First-principles data

Calculations on NaGaSi2O6 (C2/c) with r²SCAN yield a computed least direct gap of 5.42 eV. Calculations on TaSr3NaO6 (No. 167) with r²SCAN yield an energy of formation of -3.05 eV per atom. Calculations on Fe3Te (No. 59) with r2SCAN+rVV10 yield a volume of 16.9 Å³ per atom. With r²SCAN, we obtain for CoMn3Sc2 (No. 12) an energy of formation of -0.16 eV per atom. With GGA-PBE, we obtain for KAl2S2I3 (P-1) (no spin) an energy of formation of -1.04 eV per atom. With r²SCAN, we obtain for VFe2O5 (No. 2) a net moment of 0.00 μB per atom. With r2SCAN+rVV10, we obtain for PtBeTe3 (No. 148) a density of 7.61 g/cm³, an energy above competing phases of 178 meV/atom, a cohesive energy of 3.74 eV/atom and a states at Fermi level of 0.17 per eV per atom. Calculations on KPtTaTe3 (P21/m) with r²SCAN yield an energy of formation of -0.65 eV per atom. With an optimally tuned hybrid with spin-orbit coupling, we obtain for chalcopyrite CuBS2 a computed band gap of 2.88 eV. Experiment gives CuBS2 (I-42d) an optical gap of 3.61 eV (at an unstated temperature, by diffuse reflectance, on a powder). With r²SCAN, we obtain for MnMgGe (No. 129) a volume of 18.4 Å³ per atom. Calculations on SnMnLi2Se4 (No. 31) with r2SCAN+rVV10 yield a net moment of 0.00 μB per atom. With G0W0@r2SCAN (with r2SCAN's spin-orbit coupling added), we obtain for BiAs2Te3I3 (No. 157) a computed least direct gap by G0W0 with spin-orbit coupling of 1.29 eV and a computed excess of the least direct gap over the band gap by G0W0 with spin-orbit coupling of 0.06 eV.